Computed values

[HSE06 hybrid DFT] Li3AsS3Te (space group R3m, No. 160): calculated minimum direct band gap = 2.414 eV
[optB88-vdW] NaTaF6 (sodium hexafluorotantalate) (space group P42/mcm, No. 132), +6.75% shear strain between [001] and [110]: calculated minimum direct band gap = 6.338 eV
[GW (G₀W₀@PBEsol)] ordered Ta1.5Nb0.5O5 (space group Cm, No. 8): calculated minimum direct band gap = 3.221 eV
[HISS] Cu2SnSe2Te (space group Imm2, No. 44), on the lattice of Cu2SnS2Te: calculated minimum direct band gap = 1.157 eV
[HSE06 hybrid DFT] CTe2 (carbon ditelluride) (space group P41212, No. 92), at 2 GPa: calculated minimum direct band gap = 0.954 eV
[PBE0] chalcopyrite copper gallium telluride, -1.5% uniaxial strain along [100]: calculated minimum direct band gap = 1.905 eV; vs measured: unstrained CuGaTe2 (chalcopyrite, I-42d): band gap = 1.18 eV
[DFT (PBEsol)] Ga4In3P5As2 (space group R3m, No. 160), +1.5% biaxial strain in the (0001) plane (remark: doubtful: the gap is so narrow that the bands may be crossed or inverted): calculated minimum direct band gap = 0.136 eV
[WC] Mg2HgZnS4 (space group Cm, No. 8): calculated minimum direct band gap = 1.238 eV
[revM06] MgCd3Zn2S6 (space group P3m1, No. 156): calculated minimum direct band gap = 3.929 eV
[PBE0@PBE] rutile germanium dioxide (space group P42/mnm, No. 136), +1% uniaxial strain along [100], other dimensions held: calculated minimum direct band gap = 4.066 eV; vs measured: unstrained GeO2 (rutile, P42/mnm): band gap = 4.68 eV (10 K, optical absorption)
[PBEsol0] CsRbHg4As2 (space group Pmm2, No. 25) (remark: doubtful): calculated minimum direct band gap = 0.419 eV
[HSE06 hybrid DFT] Ag2GeS2Te (space group Cmc21), on the lattice of Ag2SnS2Te: calculated minimum direct band gap = 1.338 eV
[HSE06 hybrid DFT] InGa3AsSb3 (space group Amm2, No. 38): calculated minimum direct band gap = 0.531 eV
[HSE06+D3(BJ)] C5H12Cl2N4OZn (space group P-1, No. 2): calculated minimum direct band gap = 5.886 eV
[HSE06 hybrid DFT] PbSnO3 (space group R-3): calculated minimum direct band gap = 4.218 eV, optical transition energy (median) = 7.527 eV; vs measured: PbSnO3 (Fd-3m): band gap = 2.8 eV (powder, UV-vis diffuse reflectance)
[evGW0@r²SCAN] Mg2SnS4 (space group I-42m, No. 121): calculated minimum direct band gap = 4.585 eV; vs measured: Mg2SnS4 (orthorhombic, Pnma): band gap = 2.05 eV (approximate)
[HSE06+D3] SnPt4S3Se7 (space group P3m1, No. 156), -2.25% biaxial strain in the (0001) plane: calculated minimum direct band gap = 1.430 eV, E_strained − E_unstrained = 12.76 meV per atom, average in-plane normal stress (+ tensile, − compressive) = -4.232 GPa
[revTPSS] CdZn4S2Se3 (space group Imm2), -1% biaxial strain in the (100) plane: calculated minimum direct band gap = 1.428 eV
[r2SCAN meta-GGA] ordered Hg0.5Zn0.5Se (space group Cm, No. 8), -0.75% uniaxial strain along [11-20]: calculated minimum direct band gap = 0.194 eV
[HSE06 hybrid DFT] Li2O (lithium oxide) (space group Pnma, No. 62), -1.5% biaxial strain in the (100) plane: calculated minimum direct band gap = 7.884 eV, hole effective mass mh* harmonically averaged over directions = 1.425 m_0, E_strained − E_unstrained = 2.541 meV per atom, average in-plane normal stress (+ tensile, − compressive) = -2.978 GPa
[DFT (PBEsol)] K2CO3 (space group P21/m), on the lattice of Ag2CO3: calculated minimum direct band gap = 5.106 eV
[MS2] K4HgP2 (space group R-3m, No. 166): calculated minimum direct band gap = 1.383 eV
[WC] ordered Hg0.4Zn0.6Te (space group R3m, No. 160): calculated minimum direct band gap = 0.226 eV
[DFT-LDA] CsRbNaYCl6 (space group F-43m, No. 216): calculated minimum direct band gap = 4.920 eV
[HSE06+D3(BJ)] C8H7ClO2Ru (space group P-1, No. 2), +3% biaxial strain in the (001) plane: calculated minimum direct band gap = 4.017 eV
[HSE06 hybrid DFT] Cd2ZnS2Te (space group P3m1, No. 156), +0.75% uniaxial strain along [1-100]: calculated minimum direct band gap = 0.530 eV
[DFT (PBEsol)] Zn8S5Se2Te (space group P3m1, No. 156), +0.75% biaxial strain in the (0001) plane: calculated minimum direct band gap = 0.194 eV
[M06-2X] K5PdAgO2 (space group P4/mmm, No. 123) (remark: doubtful): calculated minimum direct band gap = 3.332 eV
[DFT-LDA] C3H5AuClN (space group P21/m, No. 11): calculated minimum direct band gap = 3.837 eV
[HSE06@PBE] Tl3SeO4F (space group I4/mcm), -1.2% uniaxial strain along [001]: calculated minimum direct band gap = 4.147 eV
[HSE06 hybrid DFT] Sn4SeS3 (space group Pm), -3.6% biaxial strain in the (010) plane, other dimensions held: calculated minimum direct band gap = 0.750 eV; vs measured: SnS0.75Se0.25 (alloy, orthorhombic, Pnma): smallest direct gap = 1.2 eV (film, UV-Vis transmission)
[HSE06 hybrid DFT] 1T-HfS2 (space group P-3m1): calculated minimum direct band gap = 2.768 eV